Simulation summary

NbO (niobium monoxide) (space group Pm$\bar{3}$m), external pressure of 3 GPa by PET-OMAD-S (machine-learned potential) -> mean atomic volume 12 Å3/atom; vs expt.: NbO (Pm-3m) at ambient pressure: volume 12.44 Å³/atom (diffraction)
BaNi2P2 (space group I4/mmm) by PBEsol -> mean atomic volume 18 Å3/atom